First-principles data

[GGA-PBE] Zn4ZrP2As2 (P4/mmm), biaxial ε∥ = -1%, (001) plane: mean density of states in a window of roughly ±0.2 eV centred on EF = 0.185 states/eV per atom
[GGA-PBEsol] MoTe2, 2D slab, uniaxial Δa/a0 = +4.8%, with a the shortest lattice vector: E(ε) − E(0) = 18.17 meV per atom, uniaxial membrane stress (negative in compression) = 3.283 N/m
[GGA-PBE] beta-quartz SiO2: atomic volume = 14.0 A^3/atom [lab value: volume = 13.23 Å³/atom (diffraction)]
[GGA-PBE] InGa2AlO6 (R3): effective mass of electrons = 0.23 m0
[PET-MAD-S 1.6 (machine-learned potential)] PtPb3Se3Te (P4/mmm): C44 = 15.81 GPa, Hill-averaged Poisson ratio = 0.287, aggregate compressional wave velocity VP = 3.128 km/s, isotropic aggregate VS = 1.708 km/s, elastic-constant Debye temperature TD = 187.9 K
[GGA-PBEsol] Al2SeS, 2D slab: thickness excluding van der Waals radii = 4.841 angstrom, unit-cell parameter a = 3.633 angstrom, mean Al-site bond distance (CN = 4) = 2.433 angstrom
[HSE] In2PAs (P3m1): theoretical VBM–CBM gap = 0.60 eV
[GGA-PBEsol] FeCoPtNi (Pmmm), uniaxial strain ε = +1.6% along [001]: maximum distance from Co to its first-shell neighbors = 2.591 angstrom
[GGA-PBEsol] HfSn2GeO8 (Pmmm): effective mass of electrons = 0.24 m0
[GGA-PBEsol] Ba2InNbO6 (P4/mmm), +3% (001) biaxial strain, out-of-plane dimension fixed (remark: without LO-TO splitting): highest phonon wavenumber at q = 0 (without LO–TO splitting) = 728 cm^-1
[GGA-PBEsol] D022 Mn3Ga (I4/mmm), +1% uniaxial strain along [100]: magnetic moment per atom = 0.40 μB/atom [lab value: unstrained Mn3Ga (D0_22, I4/mmm): saturation moment per atom = 0.1 μB]
[GGA-PBE] InAlP2 (R3m), biaxial ε∥ = +1%, (0001) plane: unit-cell parameter a = 4.090 angstrom, cell length c = 79.16 angstrom, theoretical density = 3.540 g/cm³, ⟨dNN⟩ = 2.450 angstrom, shortest In nearest-neighbour distance = 2.538 angstrom, maximum distance from In to its first-shell neighbors = 2.586 angstrom
[r²SCAN] YInN2 (P4/nmm), at the lattice parameters of ScInN2: theoretical minimum vertical band gap = 0.977 eV
[PBE+D3(BJ)] TiS2 (P-3m1), -2.4% uniaxial strain along [1-100]: theoretical VBM–CBM gap = 0.00 eV [lab value: unstrained TiS2 (1T, P-3m1): band gap = 0.17 eV]
[GGA-PBEsol] CsLuF4 (R-3m): formation energy from the elements = -3.71 eV per atom
[LDA] ZrTiVN3 (P3m1), uniaxial strain ε = +1.6% along [1-100]: mean density of states in a window of roughly ±0.2 eV centred on EF = 0.526 states/eV per atom